With PBEsol, we obtain for Fe5Co4Pt in P4/mmm, tetragonal a density of states within about 0.2 eV of the Fermi level of 0.713 states/eV per atom, a spin polarisation near the Fermi level of -54.60 % and a largest spin moment on one atom of 2.887 μB.
With PBEsol, we obtain for TiCrRu2N2 in P4mm, tetragonal a density of states within about 0.2 eV of the Fermi level of 1.230 states/eV per atom.
With PBE, we obtain for Pb2HgTe3 in Imm2, orthorhombic (remark: doubtful) a density of states within about 0.2 eV of the Fermi level of 0.066 states/eV per atom.
Calculations on rock salt ZrN with TPSS yield a density of states within about 0.2 eV of the Fermi level of 0.332 states/eV per atom, a mean Fermi velocity of 10.24 10⁵ m/s, a shear modulus (Hill average) of 150.7 GPa, a Young's modulus (Hill average) of 378.5 GPa, an elastic constant C11 of 558.0 GPa and an elastic constant C12 of 108.8 GPa. Experiment gives it a shear modulus of 159 GPa (NaCl type), a Young's modulus of 392 GPa (polycrystal, sound velocity), a C11 of 471 GPa (rock salt) and a C12 of 88 GPa (295 K, neutron scattering).
Calculations on SrTi3O6 in P4/mmm, tetragonal with vdW-DF-cx yield a density of states within about 0.2 eV of the Fermi level of 0.415 states/eV per atom, a spin polarisation near the Fermi level of 72.60 % and a largest spin moment on one atom of 1.602 μB.
Calculations on CrNbO4 in I-4m2 (+1% biaxial strain in the (110) plane) with PBEsol yield a density of states within about 0.2 eV of the Fermi level of 0.150 states/eV per atom, a spin polarisation near the Fermi level of 72.08 %, an energy relative to the unstrained cell of 1.365 meV/atom and a mean in-plane stress, positive in tension of 1.970 GPa.
Calculations on B2 RuAl with LDA yield a density of states within about 0.2 eV of the Fermi level of 0.768 states/eV per atom, a mean Fermi velocity of 5.724 10⁵ m/s and an energy relative to the P213 structure of -173.3 meV/atom.
Calculations on Ti2PtPdSi4 in Pm, monoclinic (-1% [010] uniaxial strain) with PBE yield a density of states within about 0.2 eV of the Fermi level of 0.438 states/eV per atom, an energy relative to the unstrained cell of 0.328 meV/atom and a uniaxial stress, positive in tension of -0.699 GPa.
Calculations on D019 Fe3Sn in P63/mmc (spins alternating (0001) planes) with PBEsol yield a density of states within about 0.2 eV of the Fermi level of 0.964 states/eV per atom and a largest spin moment on one atom of 2.094 μB. When Fe3Sn (D0_19, P63/mmc) is measured, the ordered moment is 2.27 μB (for Fe, 77 K).
With r2SCAN+D3(BJ), we obtain for Li2AuAs in Fm-3m a density of states within about 0.2 eV of the Fermi level of 0.288 states/eV per atom and a mean Fermi velocity of 8.988 10⁵ m/s.
Calculations on TiNbRu2 in P4/mmm, tetragonal with AM05 yield a density of states within about 0.2 eV of the Fermi level of 0.750 states/eV per atom and a mean Fermi velocity of 3.555 10⁵ m/s.
Calculations on Mn3Pd in P-6m2, hexagonal with revPBE (remark: doubtful) yield a density of states within about 0.2 eV of the Fermi level of 1.276 states/eV per atom, a mean Fermi velocity of 2.497 10⁵ m/s, a spin polarisation near the Fermi level of 6.36 % and a largest spin moment on one atom of 1.043 μB.